When Au1 Cd1 Cs1 S2 (Cmme, #67) is calculated with DFT-PBE, the density is 5.57 g cm⁻³, the energy relative to competing phases is 3 meV per atom and the crystal binding energy relative to isolated atoms is 2.87 eV atom⁻¹.

We ran r2SCAN+rVV10 on Cr1 Cs1 F3 (P3_121, #152) and found that its formation energy per atom is -2.90 eV atom⁻¹.

We ran r2SCAN+U+rVV10 on sodium manganese dioxide (NaMnO2) (P2_1/c, #14) and found that its formation energy per atom is -2.02 eV atom⁻¹.

When silver vanadium oxide (Ag2V4O11) (C2/m, #12) is calculated with DFT-PBE, the net spin moment is 0.00 Bohr magnetons per atom.

We ran DFT-HSE06 on Cs1 Hf1 O3 Tl1 (C2/m, #12) and found that its calculated bandgap energy is 3.50 eV.

We ran DFT-r2SCAN on Gd3 Sn1 (Pm-3m, #221) and found that its V/N is 29.1 Å3/atom.

When lanthanum chloride (LaCl3) (Pnma, #62) is calculated with DFT-r2SCAN, the V/N is 26.1 Å3/atom.

We ran r2SCAN+U on iron(III) niobate (FeNbO4) (C2/m, #12) and found that its largest local moment is 3.93 μ_B, its magnetization is 0.00 T and its energy by which FM order is favored over the best competing order is -85 meV per magnetic atom.

When O6 Pb2 Pt1 (Pnnm, #58) is calculated with DFT-r2SCAN, the density is 8.56 g cm⁻³, the energy relative to competing phases is 34 meV per atom and the crystal binding energy relative to isolated atoms is 3.97 eV atom⁻¹.

We ran DFT-r2SCAN on Tl7V2O10 (P3) and found that its net spin moment is 0.00 Bohr magnetons per atom.

When terbium metaborate (TbB3O6) (Ibam, #72) is calculated with DFT-PBE, the V/N is 10.1 Å3/atom. Measurements on TbB3O6 (C2/c) find a volume of 9.72 Å³/atom (293 K, diffraction).

We ran r2SCAN with spin-orbit coupling in second variation on PbMnI4 (R-3m) and found that its orbital magnetic moment of the most magnetic atom (r2SCAN) is 0.014 μ_B.